Simulation summary

## Pt3Zn3Sn2 in Pmm2, #25, uniaxial [100] strain of -1%
PBEsol results
DOS within ~0.2 eV of E_F: 0.309 states/eV per atom
strain energy per atom: 0.230 meV/atom
applied uniaxial stress (σ > 0 for tension): -0.450 GPa

## Rb4GaVF12 in P-3m1, #164, uniaxial [0001] strain of +1.5%
r²SCAN+D3(BJ) results
calculated minimum direct band gap: 1.142 eV

## rutile nickel difluoride in P42/mnm, #136, +3% biaxial strain in (001), no Poisson relaxation
CHGNet 0.3.0 (machine-learned potential) results
remark: without LO-TO splitting
highest optical phonon frequency at Γ: 375 cm^-1

## MgS in F-43m, +0.75% uniaxial strain along [111]
HSE06@PBE results
calculated minimum direct band gap: 4.422 eV

## hexagonal LiO in P63/mmc, +1.5% biaxial strain in the (0001) plane
PBEsol results
m_e*: 0.92 m_e

## B3N2Sb in P31m
rev-vdW-DF2 results
m_e*: 0.31 m_e

## TiMoN2 in P3m1, #156
PET-MAD-S 1.6 (machine-learned potential) results
E_f: -0.95 eV atom⁻¹

## Ga3AlN2P2 in Cmm2, #35, (001) in-plane biaxial strain of +2.4%
PBEsol+D3(BJ) results
volume per atom: 15.4 Å3/atom

## InAlSb2 in P-4m2, +4.5% shear strain between [001] and [110]
PBEsol+D3(BJ) results
remark: without LO-TO splitting
highest optical phonon frequency at Γ: 320 cm^-1

## CsO (caesium peroxide) in Immm, #71, constrained to the RbO lattice
SevenNet-l3i5 (machine-learned potential) results
remark: without LO-TO splitting
highest optical phonon frequency at Γ: 880 cm^-1
observed: unstrained CsO (Immm): highest zone-centre phonon 742 cm⁻¹ (by Raman scattering)

## La3Au3As4 in I-43d, #220
MS2 results
calculated energy band gap: 0.65 eV

## NaLi7O4 in P-43m, #215, sheared by +1.5% between the [110] and [001] axes
PBE results
strain energy per atom: 0.113 meV/atom
σ_shear: 0.257 GPa

## MnRuAs in P-62m, #189, (0001) in-plane biaxial strain of +1.5%
PBEsol results
lattice strain perpendicular to the (0001) planes: -1.759 %

## WC-type niobium mononitride
r2SCAN results
remark: without LO-TO splitting
highest optical phonon frequency at Γ: 534 cm^-1

## Sc3RuC4 in Immm, #71
SevenNet-0 (machine-learned potential) results
volume per atom: 11.7 Å3/atom
observed: volume 11.51 Å³/atom (293 K, diffraction)

## Mg2ZrSiO6 in R3, on the lattice of Mg2TiSiO6
PBE+U results
remark: doubtful
hole effective mass (harmonic mean over directions): 2.492 m_e

## ferrite (elemental iron)
LDA results
DOS within ~0.2 eV of E_F: 1.026 states/eV per atom
average band velocity magnitude at E_F: 3.955 10⁵ m/s
electron spin polarization in an energy window around E_F: 43.06 %
largest on-site spin moment: 2.126 Bohr magnetons
observed: ordered moment 2.175 μB (α, for Fe, 300 K, spin moment)

## Al2NP in Ima2
MACE-MPA-0 (machine-learned potential) results
polycrystalline shear modulus in the Voigt-Reuss-Hill approximation: 51.08 GPa
E_VRH: 133.1 GPa
highest Γ-point phonon frequency of the simulation cell: 650.3 cm^-1
relative energy E_rel (reference: R3m ordering): -25.60 meV/atom

## kesterite Ag2ZnSiSe4
MACE-MPA-0 (machine-learned potential) results
volume per atom: 24.9 Å3/atom

## MgTe (magnesium telluride) in P63mc, #186, uniaxial [11-20] strain of +1%
HSE06@PBE results
calculated energy band gap: 3.22 eV
observed: unstrained MgTe (phase not stated): band gap 3.49 eV

## LaMn2Si2 in I4/mmm, #139, (001) in-plane biaxial strain of -1.5%
revPBE results
DOS within ~0.2 eV of E_F: 0.594 states/eV per atom
electron spin polarization in an energy window around E_F: 0.88 %
largest on-site spin moment: 1.843 Bohr magnetons
observed: unstrained LaMn2Si2 (I4/mmm): ordered moment 2.4 μB (for Mn, roughly, the total moment in a canted structure, at 2 K, by neutron diffraction)

## Ba2CrAlO5 in Imma
PBE+U results
largest on-site spin moment: 2.930 Bohr magnetons

## HfNb2CN2 in P-3m1
PBEsol results
remark: doubtful: it includes the strain energy of another functional's geometry
E_f: -1.43 eV atom⁻¹

## GaS (gallium monosulfide) in R-3m, #166, uniaxial [1-100] strain of -2%
LDA results
strain energy per atom: 2.778 meV/atom
applied uniaxial stress (σ > 0 for tension): -2.145 GPa